formula	space group	system	theory	result	lab value
Ta$_{5}$Sb$_{4}$	I4/m, #87	-	r²SCAN	density 12.19 g/cm3; energy above the convex hull of competing phases -36 meV per atom; cohesive energy of the solid 5.76 eV atom⁻¹; density of states at the Fermi energy 0.39 per eV per atom	-
FeSrP	P4/nmm, #129	-	r²SCAN+rVV10	max. atomic moment 2.36 μ_B; J$_{s}$ 0.00 T; modulus of the electron spin polarization P(E$_{F}$) 0.0 %; energy change from FM to the most stable non-FM ordering -130 meV per magnetic atom	-
wurtzite lithium chloride	-	-	HSE06	calculated minimum direct band gap 7.42 eV	LiCl (rock-salt, Fm-3m): band gap 9.5 eV (approximate)
PdAg$_{2}$Br$_{6}$	R$\bar{3}$, #148	-	r²SCAN+rVV10	density 5.77 g/cm3; energy above the convex hull of competing phases -31 meV per atom; cohesive energy of the solid 2.56 eV atom⁻¹	-
hexagonal barium titanium sulfide	P6$_{3}$/mmc, #194	-	HSE06	calculated bandgap energy 0.1 eV	band gap 0.27 eV (lowest infrared absorption edge)
Cu$_{2}$LaBaSb$_{2}$	P$\bar{3}$m1, #164	-	r²SCAN	heat of formation -0.9 eV atom⁻¹	-
AgTlI$_{2}$	I4/mcm, #140	-	DD-RSH-CAM with spin-orbit coupling	calculated excess of the smallest direct bandgap over the fundamental bandgap at the DD-RSH-CAM level 0.00 eV	-
GaAg$_{2}$Se$_{2}$I	I$\bar{4}$m2, #119	-	HSE06	calculated bandgap energy 1.0 eV	-
KGeAs	R3m, #160	-	r²SCAN with spin-orbit coupling	r2SCAN+SOC band gap 0.69 eV	-
naphthalene (C$_{10}$H$_{8}$)	-	-	r²SCAN+rVV10, averaged at 300 K	direction-averaged hole mass 3.57 m_e	-
1T-tantalum disulfide	-	-	r²SCAN, for the best-conducting or the mean polarisation	photon energy for an interband contribution of 1 to the imaginary permittivity (light polarized along the best-conducting direction or polarization-averaged) 0.59 eV	-
Al$_{2}$Sc$_{3}$C$_{2}$O$_{2}$N	R$\bar{3}$m, #166	-	r²SCAN	heat of formation -1.9 eV atom⁻¹	-
PtK$_{2}$S$_{2}$	Immm, #71	-	r²SCAN	density 4.64 g/cm3; energy above the convex hull of competing phases -107 meV per atom; cohesive energy of the solid 3.78 eV atom⁻¹	-
Cs2Zn10P3I13	Cm	temperature: 300	r²SCAN+rVV10	largest eigenvalue of κ$_{lat}$ (r2SCAN, phonon BTE, T = 300 K) 0.39 W m⁻¹ K⁻¹; mean κ$_{lat}$ at 300 K with no phonon–isotope scattering (r2SCAN phonon BTE) 0.37 W m⁻¹ K⁻¹; Γ$_{4ph}$/Γ$_{total}$ of heat-carrying phonons at 300 K (r2SCAN, BTE) 20 %; phonon mean free path at 50% cumulative lattice thermal conductivity at 300 K (BTE, r2SCAN) 13.6 nm	-
strontium peroxide	Pnma, #62	-	HSE06	calculated minimum direct band gap 4.68 eV	-
PdLi$_{3}$NaH$_{4}$	P$\bar{4}$3m, #215	-	r²SCAN	magnetization M 0.0 μB/atom	-